Simulation summary

| Formula | Symmetry | Case | Functional | Remark | Result | experiment |
|---|---|---|---|---|---|---|
| Ba2LaNbO6 | C2/m | substitutional nickel impurity at the niobium site, 1 of 4 replaced | r²SCAN | - | calculated largest energy gap near the Fermi level 1.413 eV; calculated energy gap between occupied and unoccupied states 0.155 eV | - |
| InAl5As6 | P-4m2 | - | r²SCAN | - | calculated largest energy gap near the Fermi level 1.700 eV; calculated energy gap between occupied and unoccupied states 1.700 eV | - |
| chalcopyrite magnesium silicon arsenide | - | - | HSE06 | - | calculated largest energy gap near the Fermi level 1.817 eV; calculated energy gap between occupied and unoccupied states 1.817 eV | band gap = 1.83 eV |
| CuAu-ordered CuInS2 | P-4m2 | W substituting for In, 1 in 8 | BLYP | - | calculated largest energy gap near the Fermi level 0.440 eV; calculated energy gap between occupied and unoccupied states 0.087 eV | undoped CuInS2 (chalcopyrite, I-42d): band gap = 1.55 eV |
| ZnCdTe2 | P3m1 | Sb substituting for Te (site 5 of 6), 1 in 18 | r²SCAN | - | calculated largest energy gap near the Fermi level 0.981 eV; calculated energy gap between occupied and unoccupied states 0.000 eV | - |
| CsRbAs3 | Fmmm | substitutional strontium impurity at the cesium site, 1 of 6 replaced | HSE06 | - | calculated largest energy gap near the Fermi level 0.511 eV; calculated energy gap between occupied and unoccupied states 0.000 eV | - |
| TiSnPt2S8 | P3m1 | - | PBEsol0 | - | calculated largest energy gap near the Fermi level 1.331 eV; calculated energy gap between occupied and unoccupied states 1.331 eV | - |
| ordered Hf0.5Zr0.5O2 | I41/amd | neutral zirconium-site vacancy, 24-atom host supercell | optPBE-vdW | doubtful: the moment doesn't fit the electron count, so bands are partly filled on this k-mesh | calculated largest energy gap near the Fermi level 3.183 eV; calculated energy gap between occupied and unoccupied states 0.000 eV | - |
| Y3Sc4N7 | R-3m | neutral yttrium-site vacancy (site 2 of 2), 42-atom host supercell | PBEsol | doubtful: it relaxed to a cell whose proportions differ from the given one's by over 8% | calculated largest energy gap near the Fermi level 0.361 eV; calculated energy gap between occupied and unoccupied states 0.000 eV | - |
| BaRh2F12 | P-1 | neutral fluorine-site vacancy (site 5 of 6), 30-atom host supercell | HSE06+D3(BJ) | doubtful | calculated largest energy gap near the Fermi level 1.390 eV | - |
| La3BiO6 | R-3 | substitutional phosphorus impurity at the oxygen site (site 2 of 2), 1 of 24 replaced | DD-r2SCANH | doubtful | calculated largest energy gap near the Fermi level 2.297 eV | - |
| SrCdSbBr | R-3m | - | M06 | - | calculated largest energy gap near the Fermi level 1.546 eV; calculated energy gap between occupied and unoccupied states 1.546 eV | - |
| GaAlAsSb | P1 | - | GW (G0W0 from r2SCAN) | - | calculated largest energy gap near the Fermi level 1.081 eV; calculated energy gap between occupied and unoccupied states 1.081 eV | - |
| Ba2Bi2O2Se3 | C2/m | substitutional germanium impurity at the bismuth site, 1 of 6 replaced | HSE06 | - | calculated largest energy gap near the Fermi level 1.448 eV; calculated energy gap between occupied and unoccupied states 0.000 eV | - |
| GaNbO4 (gallium niobate) | C2/m | substitutional sulfur impurity at the oxygen site (site 1 of 4), 1 of 24 replaced | r2SCAN+D3(BJ) | - | calculated largest energy gap near the Fermi level 2.938 eV; calculated energy gap between occupied and unoccupied states 2.938 eV | - |
| MgFeAlO4 | Imma | - | HSE06 | - | calculated largest energy gap near the Fermi level 4.132 eV; calculated energy gap between occupied and unoccupied states 4.132 eV; maximum spin magnetic moment on a single atom 4.162 μB | - |
| beta-BaV2P4O14 | - | - | TM | - | calculated largest energy gap near the Fermi level 2.169 eV; calculated energy gap between occupied and unoccupied states 0.759 eV | - |
| AgAuS2 | P21/c | substitutional selenium impurity at the sulfur site (3-fold site), x_Se = 12.5% | r²SCAN | doubtful | calculated largest energy gap near the Fermi level 0.573 eV | - |
| Cd3B2O6 | P-1 | - | AM05 | - | calculated largest energy gap near the Fermi level 1.741 eV; calculated energy gap between occupied and unoccupied states 1.741 eV | - |
| Cs2GeSe4 | P-1 | neutral xenon interstitial defect, 28-atom host supercell | GW (G0W0 from PBE) | - | calculated largest energy gap near the Fermi level 3.006 eV; calculated energy gap between occupied and unoccupied states 3.006 eV | - |
| ordered Hf0.75Zr0.25O2 | P-42m | neutral hafnium self-interstitial, 24-atom host supercell | HSE06 | - | calculated largest energy gap near the Fermi level 3.114 eV; calculated energy gap between occupied and unoccupied states 1.816 eV | - |
| Ga3B4P7 | I-4m2 | - | HISS | - | calculated largest energy gap near the Fermi level 1.495 eV; calculated energy gap between occupied and unoccupied states 1.495 eV | - |
| CsNaPb2Br6 | R3 | neutral lithium interstitial defect, 30-atom host supercell | optB86b-vdW | - | calculated largest energy gap near the Fermi level 1.946 eV; calculated energy gap between occupied and unoccupied states 0.733 eV | - |
| γ-InSe | R3m | Fe substituting for Se (site 1 of 2), 1 in 14 | DD-PBE0 | doubtful | calculated largest energy gap near the Fermi level 1.100 eV; calculated energy gap between occupied and unoccupied states 1.100 eV | undoped InSe (R3m): band gap = 1.26 eV (300 K, Photoluminescence) |